Simulation summary

ScNbSn4 in I422, biaxial ε∥ = -1.5%, (110) plane / DFT-PBEsol / volume: 22 Å³ per atom
GePbCSn in R3m / DFT (LDA) / volume: 22 Å³ per atom
SrPbZr2O6 in Amm2 / DFT-PBEsol / volume: 14 Å³ per atom
AuAlTe2 in R-3m / DFT-r2SCAN / volume: 24 Å³ per atom
MgRu6As2P2 in Amm2, +2% biaxial strain in the (001) plane / DFT-PBE / volume: 15 Å³ per atom
GeBi4Te7 in P-3m1, biaxial ε∥ = -1.5%, (0001) plane / DFT (LDA) / volume: 31 Å³ per atom
Hf3TiS3Se5 in P3m1 / PBE+D3(BJ) / volume: 22 Å³ per atom
TiTa5Al2C4 in P3m1, -0.8% uniaxial deformation along [11-20] / DFT (LDA) / volume: 13 Å³ per atom
In6TeSSe4 in Cm / SevenNet-l3i5+D3(BJ) (machine-learned potential) / volume: 27 Å³ per atom
Li2Co3NbO8 in P63mc, +2.4% uniaxial strain along [11-20] / DFT-PBE / volume: 10 Å³ per atom
Sc2TaNbO8 in Pnc2 / MACE-MPA-0 (machine-learned potential) / volume: 12 Å³ per atom
9R Cu / GFN1-xTB (tight binding) / volume: 14 Å³ per atom [experiment: Cu (Fm-3m): volume 11.49 Å³/atom (180 K, diffraction)]
Ag2Sb2S3Te3 in Cm / MACE-MPA-0 (machine-learned potential) / volume: 29 Å³ per atom
HfZrSnO6 in P3m1, pressurized to 5 GPa / PET-OMat-S (machine-learned potential) / volume: 11 Å³ per atom
Ge2NF in Aem2 / rev-vdW-DF2 / volume: 15 Å³ per atom
ordered HfSe1.75Te0.25 in Pm / PET-OMAD-S+D3(BJ) (machine-learned potential) / volume: 23 Å³ per atom
PbCdSSe in Pmm2 / DFT-PBE / volume: 27 Å³ per atom
ZrTiNb4N6 in C2, biaxial ε∥ = +0.8%, (001) plane / PET-OMAD-S (machine-learned potential) / volume: 11 Å³ per atom
ordered Zr0.25Ti0.75O2 in C222, biaxial ε∥ = +0.8%, (010) plane / PET-MAD-S 1.6+D3(BJ) (machine-learned potential) / volume: 12 Å³ per atom
FeWSn2 in P21, biaxial ε∥ = +1.6%, (010) plane / DFT-PBE / volume: 19 Å³ per atom
ordered Cd0.5Zn0.5Te in P3m1, +1.6% uniaxial deformation along [1-100] / SevenNet-l3i5 (machine-learned potential) / volume: 33 Å³ per atom
R8 Ge in R-3 / GFN1-xTB (tight binding) / volume: 22 Å³ per atom [experiment: Ge (Fd-3m): volume 22.64 Å³/atom (298 K, diffraction)]
ScAlN2 in P-6m2 / DFT-r2SCAN / volume: 12 Å³ per atom
cuprite (Cu2O), +2% uniaxial deformation along [111] / DFT-PBEsol / volume: 13 Å³ per atom [experiment: unstrained Cu2O (Pn-3m): volume 12.96 Å³/atom (diffraction)]
cubic ZnS / DFT-PBE / volume: 20 Å³ per atom [experiment: volume 19.09 Å³/atom (diffraction)]
MgHg2ZnO4 in Pmmm, pressurized to 4 GPa / DFT-r2SCAN / volume: 12 Å³ per atom
Sn3GeS2Se6 in P-3m1 / PBE+D3(BJ) / volume: 24 Å³ per atom
PbTiS3 in Pm-3m / DFT (LDA) / volume: 20 Å³ per atom
Ir3O8 in Cmmm / MACE-MPA-0 (machine-learned potential) / volume: 11 Å³ per atom
Hf2TiO6 in P-3m1, at 15 GPa / CHGNet 0.3.0 (machine-learned potential) / volume: 10 Å³ per atom
Co in Fm-3m, +1.5% uniaxial strain along [111] / DFT-PBE / volume: 11 Å³ per atom [experiment: unstrained Co (Fm-3m): volume 11.13 Å³/atom (diffraction)]
Cs2ZnS2 in Ibam / DFT-PBE / volume: 33 Å³ per atom